Computed values

compound, symmetry, system, theory, remark, result, experimental value
Ag3VO4, I-42m, at 4 GPa, AM05, -, calculated smallest direct gap 0.765 eV, -
t-zirconium(IV) oxide, -, -, GW (G0W0 from LDA), -, calculated smallest direct gap 5.910 eV, "ZrO2 (tetragonal, P42/nmc): smallest direct gap = 5.87 eV (film, nanostructure, 5 nm layers in Al2O3 nanolaminate, Al2O3 absorption subtracted, optical transmission and reflection)"
MgGeNSb, P3m1, -, r2SCAN, -, calculated smallest direct gap 0.389 eV, -
wurtzite CdS, P63mc, -, PBEsol, -, density 4.832 g/cm³; mean distance to the nearest neighbour 2.525 Å; lattice constant a 4.130 Å; lattice constant c 6.722 Å; mean distance from the Cd site to its 4 nearest neighbours 2.526 Å, "density = 4.82 g/cm³ (hexagonal, 298 K), a = 4.135 Å (300 K)"
B3 magnesium telluride, -, at a pressure of 3 GPa, r2SCAN, -, calculated band gap 3.13 eV, MgTe (F-43m) at ambient pressure: band gap = 3.67 eV (2 K)
NaCu3O2, R-3m, at a pressure of 2.5 GPa, r2SCAN+D3(BJ), -, hole mass (harmonic mean over directions) 0.759 m_e, -
Mg4CdZnAs4, Pm, -, PBEsol, -, lattice constant a 6.732 Å; lattice constant b 4.192 Å; lattice constant c 7.297 Å; density 4.633 g/cm³; mean distance to the nearest neighbour 2.631 Å; β of the conventional cell 90.49 °, -
Zr2NbGe6, C222, -, LDA, -, density of states within about 0.2 eV of the Fermi level 0.298 states/eV per atom, -
WMo2, Fmmm, +0.75% biaxial strain in the (001) plane, EAM (force field), -, "energy relative to the unstrained cell 2.639 meV/atom; mean in-plane stress, positive in tension 3.525 GPa", -
OsRuAl4, C2/m, +2.4% shear strain between [010] and [100], PET-MAD-S 1.6 (machine-learned potential), without LO-TO splitting, highest zone-center phonon frequency 459 cm-1, -
ferroelectric lithium metatantalate, R3c, under uniaxial strain of +1% in the [11-20] direction, LDA, -, calculated band gap 3.66 eV, unstrained LiTaO3 (R3c): band gap = 4.7 eV
L12 LaPb3, -, +1% (001) biaxial strain, r2SCAN, doubtful, mean Fermi velocity 5.376 10⁵ m/s, -
YGa2AlN4, Pm, -1.6% (001) biaxial strain, HSE06@PBE, -, calculated band gap 3.02 eV, -
sylvanite AuAgTe4, -, -4.5% (100) biaxial strain, PBE+D3(BJ), -, "mean in-plane stress, positive in tension -2.377 GPa", -
potassium metaniobate (KNbO3), Pm, -, HSE06@PBE, -, calculated smallest direct gap 4.631 eV, -
ordered GeSe0.5Te0.5, P2_1/m, -, HSE06, -, calculated band gap 0.95 eV, -